Crystal, Space group, Case, Functional, Remark, Result, measured
A15 Ti3Au, -, -, WC, -, density of states within about 0.4 eV of the Fermi level 1.132 states/eV per atom, -
SnSi4C5, R3m, "Ga substituting for Si (site 2 of 4), 1 in 12", DFT-PBE, -, lattice constant a 3.199 Å; lattice constant c 39.70 Å; mean distance from the doped site to its 4 nearest neighbours 2.057 Å; change in volume per atom 1.080 %, -
BaPd2BiAs, P4mm, -, TPSS, -, calculated band gap 0.00 eV, -
calcium magnesium tungstate (Ca2MgWO6), P21/c, -, MACE-MPA-0 (machine-learned potential), -, volume 12.1 Å³/atom, "volume = 11.60 Å³/atom (293 K, diffraction)"
t-hafnium oxide, -, -, DFT-PBEsol, -, static dielectric constant 61.7, HfO2 (phase not stated): static permittivity = 25 (298 K)
SnGe5S3Se3, -, 2D sheet, DFT-PBEsol, "doubtful: the k-points may have missed a band edge, or a crossing of bands", electron affinity 3.39 eV, -
InGa3Al2N6, P3m1, "neutral In-on-Ga antisite (site 2 of 3), 36-atom cell, from the pure elements", DFT-PBEsol, -, formation energy 1.46 eV, -
AuCuSb, Pmm2, "(010) surface plane, 6.3 Å thick layer", DFT-PBEsol, -, surface energy 0.80 J/m2, -
TiSiGe, P2/c, "(001) surface plane, 6.0 Å thick layer", DFT-PBE, -, calculated band gap 0.00 eV, -
pyrite-type platinum dibismuthide, Pa-3, "Zn_Pt center, with 25% zinc", DFT (LDA), -, density of states within about 0.4 eV of the Fermi level 0.515 states/eV per atom, -
TaW, Cmmm, -, DFT-PBE, -, volume 17.0 Å³/atom, -
ordered Sr0.5Ca0.5O, P-6m2, "(11-20) surface plane, 8.5 Å thick layer", MACE-MPA-0 (machine-learned potential), -, surface energy 1.09 J/m2, -